{"compound": "ordered Hf₀.₂₅Ti₀.₇₅Si", "space_group": "#11", "method": "MACE-MPA-0 (machine-learned potential)", "V/N [Å3/atom]": 15}
{"compound": "AlB5N6", "space_group": "P-62m", "system": "-1.5% uniaxial strain along [1-100]", "method": "GFN1-xTB (tight binding)", "V/N [Å3/atom]": 10}
{"compound": "4H-SiC", "space_group": "#186", "system": "(0001) in-plane biaxial strain of +1.2%", "method": "DFT-PBE", "V/N [Å3/atom]": 11, "lab value": "unstrained SiC (R3m): volume 10.35 Å³/atom (diffraction)"}
{"compound": "MnGe₂", "space_group": "#69", "method": "PET-OMat-S (machine-learned potential)", "remark": "not the ground state", "V/N [Å3/atom]": 15}
{"compound": "zinc blende CdS", "system": "+0.75% uniaxial strain parallel to [111]", "method": "revPBE+D3", "V/N [Å3/atom]": 25, "lab value": "unstrained CdS (F-43m): volume 24.81 Å³/atom (diffraction)"}
{"compound": "La₂WO₆", "space_group": "#121", "method": "CHGNet 0.3.0 (machine-learned potential)", "V/N [Å3/atom]": 17, "lab value": "La2WO6 (Pmn21): volume 15.04 Å³/atom (298 K, diffraction)"}
{"compound": "Cr₂CGe MAX phase", "space_group": "#194", "method": "MACE-MPA-0 (machine-learned potential)", "V/N [Å3/atom]": 11}
{"compound": "Zn₆WTeN₈", "space_group": "#6", "system": "+2.4% uniaxial strain parallel to [001]", "method": "LAK", "V/N [Å3/atom]": 13}
{"compound": "CsCl-type RuSi", "space_group": "#221", "method": "DFT-PBEsol", "V/N [Å3/atom]": 12}
{"compound": "ordered Ge₀.₇₅Si₀.₂₅", "space_group": "#115", "method": "DFT-PBE", "V/N [Å3/atom]": 23}
{"compound": "RbScHf₂O₆", "space_group": "#38", "system": "at 5 GPa", "method": "PET-OMat-S (machine-learned potential)", "V/N [Å3/atom]": 14}
{"compound": "CuAlNBr", "space_group": "#160", "method": "DFT-PBE", "V/N [Å3/atom]": 18}
{"compound": "MgSc6HfO12", "space_group": "C2", "system": "-0.5% biaxial strain in the (001) plane", "method": "SevenNet-l3i5 (machine-learned potential)", "V/N [Å3/atom]": 14}
{"compound": "LiBi", "space_group": "P4/mmm", "method": "r2SCAN+SOC", "V/N [Å3/atom]": 24}
{"compound": "Cd₅MgS₅Se", "space_group": "#156", "system": "at 0.5 GPa", "method": "r2SCAN+rVV10", "V/N [Å3/atom]": 25}
{"compound": "RuCo₃Si₈", "space_group": "#65", "system": "(001) in-plane biaxial strain of -2.25%", "method": "GFN1-xTB (tight binding)", "V/N [Å3/atom]": 14}